At the PBEsol level, berthierite (FeSb2S4) [Pnma, no. 62] (at 8 GPa) shows a volume of 17.2 Å³/atom. When FeSb2S4 (Pnma) at ambient pressure is measured, the volume is 21.77 Å³/atom (diffraction).
At the PBEsol level, ordered In0.375Ga0.25Al0.375N [P3m1, no. 156] shows a volume of 12.5 Å³/atom.
According to PBE, quartz-type germanium(IV) oxide has a shear modulus (Hill average) of 25.66 GPa, a Young's modulus (Hill average) of 62.46 GPa, an elastic constant C11 of 57.50 GPa, an elastic constant C12 of 19.59 GPa and an elastic constant C13 of 22.95 GPa. In the lab, it shows a C11 of 68.1 GPa (single crystal, Brillouin scattering), a C12 of 25.1 GPa (single crystal, Brillouin scattering) and a C13 of 32 GPa (single crystal, Brillouin scattering). In the lab, GeO2 (amorphous, glass) shows a Young's modulus of 43.3 GPa. In the lab, GeO2 (amorphous, vitreous) shows a shear modulus of 18.9 GPa (77 K).
According to PBEsol, rock-salt chromium(III) nitride (remark: not the ground state) has a density of states within about 0.2 eV of the Fermi level of 1.244 states/eV per atom, a mean Fermi velocity of 2.142 10⁵ m/s, a spin polarisation near the Fermi level of 70.04 % and a largest spin moment on one atom of 2.254 μB. When it is measured, the ordered moment is 2.4 μB (for Cr, in the orthorhombic phase below the Néel point, by neutron diffraction).
At the PBEsol0 level, Sc3GaO6 [R3, no. 146] shows a theoretical band gap of 6.86 eV.
According to PBE, TaSbO5 [I4mm] has a volume of 19.0 Å³/atom.
According to PBE+U, KLiVF6 [F-43m, no. 216] has a volume of 14.2 Å³/atom.
According to LDA, GaAl2As3 [Imm2] (at 3 GPa) has a hole mass (harmonic mean over directions) of 0.204 m_e.
At the PBE level, Tb2Ni12Si7 [P-6, no. 174] shows a lattice constant a of 9.197 Å and a lattice constant c of 3.685 Å.
At the PBE+D3 level, AuBr [F-43m] (remark: doubtful: the cell is unstable against strain in DFT) shows an elastic constant C11 of 39.37 GPa, an elastic constant C12 of 42.79 GPa and an elastic constant C44 of -92.32 GPa.
At the r2SCAN level, zinc-blende gallium bismide shows a volume of 32.1 Å³/atom.
At the PBEsol level, a sheet of In5GaTe4Se2 shows an ionization energy of 5.52 eV.